First-principles data

We ran r2SCAN+rVV10 on monoclinic samarium niobate [C2/c] and found that its static relative permittivity is 19.6. In the lab, it shows a static permittivity of 18.8 (ceramic, microwave frequency (GHz)).
We ran BLYP on EuCdGeS4 [Ama2] and found that its formation energy is -0.98 eV atom⁻¹.
We ran HSEsol on LaAuSb2 [P4/nmm] and found that its formation energy is -0.91 eV atom⁻¹.
We ran SCAN on hexagonal AlN3Ti4 [P63/mmc] (remark: without LO-TO splitting) and found that its ω_max(Γ) is 614 cm-1. In the lab, AlN3Ti4 (P63/mmc) shows a highest zone-centre phonon of 592 cm⁻¹ (300 K, Raman scattering).
When natisite-type GeLi2O5Ti is calculated with PBE0 (remark: of the electrons alone, at long wavelengths), the index of refraction is 1.81 and the optical birefringence is 0.0601.
When bcc sodium is calculated with r2SCAN meta-GGA, the longitudinal acoustic velocity (vL) is 3.47 km/s, the transverse speed of sound is 1.79 km/s and the Debye temperature is 169 K. When it is measured, the longitudinal speed of sound is 3.181 km/s (cubic, 0 K), the transverse speed of sound is 1620 m/s (at 12 MHz) and the Debye temperature is 158 K (bcc).
When Li2EuGeS4 [I-42m] is calculated with RPBE, the formation energy is -1.18 eV atom⁻¹.
We ran HSE06 hybrid DFT on MgAl2O4 spinel [Fd-3m] (on the r2SCAN structure) and found that its computed electronic band gap is 7.18 eV.
When beta-potassium hexafluoroaluminate [I4/m] is calculated with r2SCAN+D4, the unit-cell parameter a is 13.223 Å and the unit-cell parameter c is 8.549 Å.
When orthorhombic B3CsGeO7 [Pna21] (on the r2SCAN structure) is calculated with HSE06 with spin-orbit coupling, the computed electronic band gap is 6.72 eV. When it is measured, the band gap is 5.76 eV.
We ran DFT-LDA on CaCl2-type calcium bromide [Pnnm] and found that its unit-cell parameter a is 6.344 Å, its lattice parameter b is 6.753 Å and its unit-cell parameter c is 4.207 Å. As measured, CaBr2 (Pnnm) has a = 6.584, b = 6.871, c = 4.342 Å (diffraction, on the paper's own axes).
When rhombohedral ClF6Na3Sn2 [R-3c] is calculated with PBE0, the formation energy is -2.46 eV atom⁻¹.
We ran rVV10 on α-calcium tetraborate and found that its unit-cell parameter a is 7.823 Å, its lattice parameter b is 9.943 Å, its unit-cell parameter c is 14.502 Å and its angle between the a and c axes is 121.59 deg.
When zinc-blende gallium arsenide [F-43m] is calculated with PBE0 (remark: of the electrons alone, at long wavelengths), the index of refraction is 3.27 and the optical birefringence is 0.000. Measurements on it find a refractive index of 3.4 (zincblende, 300 K).
When rock-salt PbTe [Fm-3m] is calculated with r2SCAN+D4, the unit-cell parameter a is 6.509 Å. Measurements on it find a = 6.454 Å (fcc, 298 K).
We ran r2SCAN+D4 on Al2Mn3O12Si3 garnet (remark: in its own antiferromagnetic order) and found that its magnetic moment per atom is 0.00 μB/atom.